Simulation summary

Crystal & Symmetry & System & Method & Remark & Result & experiment \\
\hline
Al$_{2}$InP$_{2}$As & P3m1, trigonal & - & HSE06@PBE & - & calculated maximum bandgap in the neighbourhood of the Fermi energy 1.421 eV; calculated ε(lowest unoccupied) − ε(highest occupied) 1.421 eV & - \\
InScS$_{3}$ & Cm, monoclinic & - & GGA-PBE & - & lattice parameter along the a axis 13.67 Å; length of lattice vector b 3.799 Å; c lattice constant 8.991 Å; ρ 3.796 g/cm³; average nearest-neighbor distance ⟨d$_{NN}$⟩ 2.534 Å; conventional unit cell angle β 106.4 degrees & - \\
NiLaSi & I4$_{1}$md, tetragonal & neutral lanthanum vacancy (V$_{\mathrm{La}}$), 30-atom supercell, referenced to the pure elements & PET-OMat-S (machine-learned potential) & - & E$_{f}$ 3.9 eV & - \\
orthorhombic GeSe & - & 2D sheet, 2-layer slab & PBE0@PBE & - & calculated bandgap 1.9 eV & GeSe (Pnma): band gap 1.26 eV (nanostructure, 4 layers, diffuse reflectance) \\
hexagonal CdTe & P6$_{3}$mc, hexagonal & - & GGA-PBEsol & - & lattice parameter along the a axis 4.569 Å; c lattice constant 7.494 Å; ρ 5.884 g/cm³; average nearest-neighbor distance ⟨d$_{NN}$⟩ 2.801 Å; shortest interatomic distance d$_{min}$ 2.801 Å & a = 4.57, c = 7.47 Å (wurtzite, 298 K), density 5.9 g/cm³ (wurtzite, 300 K) \\
ordered Sb$_{2}$Se$_{0.5}$Te$_{2.5}$ & P2/m, monoclinic & 2D sheet, 2-layer slab & r²SCAN+D3(BJ) & doubtful & energy of cleavage 0.3 J/m2 & - \\
monoclinic GaAlO3 & C2/m & (100) surface, 5.9 Å film & LDA & - & CBM depth below vacuum 4.5 eV & - \\
Ag$_{3}$NaGe$_{2}$S$_{6}$ & P1, triclinic & - & rSCAN & doubtful & directional harmonic mean hole mass ⟨1/m$_{h}$*⟩⁻¹ 3.154 m0 & - \\
NiPdCo & I4mm, tetragonal & (110)-oriented surface, d$_{slab}$ = 9.2 Å & GGA-PBEsol & - & density of states within about 0.2 eV of the Fermi energy 1.248 states/eV per atom; spin polarization around the Fermi energy -75.07 %; largest local magnetic moment (spin contribution) 1.976 μ_B & - \\
trigonal Se & P3121 & S substituting for Se, 1 in 27 & PBE+D3(BJ) & doubtful: it relaxed to a cell whose proportions differ from the given one's by over 8% & calculated maximum bandgap in the neighbourhood of the Fermi energy 0.466 eV; calculated ε(lowest unoccupied) − ε(highest occupied) 0.466 eV & undoped Se (P3121): band gap 1.74 eV \\
GaInAlN3 & C2/m & (100) surface, 22.5 Å film & LDA & - & CBM depth below vacuum 6.8 eV & - \\
ordered Hf$_{0.5}$Ti$_{0.5}$C & R$\bar{3}$m, rhombohedral & oxygen-for-carbon substitution (O$_{\mathrm{C}}$), 1 of 14 replaced & AM05 & doubtful: it includes the strain energy of another functional's geometry & substitution energy E$_{sub}$ -4.5 eV & - \\
Ga$_{2}$InAs$_{3}$ & P3m1, trigonal & neutral arsenic-on-gallium antisite (As$_{\mathrm{Ga}}$) (site 2 of 2), 24-atom supercell, referenced to the pure elements & PET-OMat-S (machine-learned potential) & - & E$_{f}$ 1.6 eV & - \\
ordered In$_{0.75}$Ga$_{0.25}$N & Cm, monoclinic & (010)-oriented surface, d$_{slab}$ = 3.4 Å & PET-OMat-S (machine-learned potential) & - & surface energy 1.0 J/m2 & - \\
HgCdSSe & R3m, rhombohedral & (11$\bar{2}$0)-oriented surface, d$_{slab}$ = 4.3 Å & r²SCAN & - & surface energy 0.2 J/m2 & - \\
Pb2Si2GeC3 & Fmm2 & - & GGA-PBE & doubtful: it includes the strain energy of another functional's geometry & mixing enthalpy with respect to P$\bar{4}$m2 PbSiGe$_{2}$ and P$\bar{4}$m2 PbSiC$_{2}$ 148.3 meV atom⁻¹ & - \\